{"formula": "SiO2", "sg": "Ibam", "xc": "r2SCAN+D4", "remark": "without LO-TO splitting", "highest optical phonon frequency at Γ [1/cm]": 1236, "measured": "SiO2 (P42/mnm): highest zone-centre phonon = 966.2 cm⁻¹ (Raman)"}
{"formula": "L12 Pd3Sn", "sg": "Pm-3m", "case": "+3.6% biaxial strain in the (001) plane, other dimensions held", "xc": "vdW-DF2", "remark": "without LO-TO splitting", "highest optical phonon frequency at Γ [1/cm]": 131}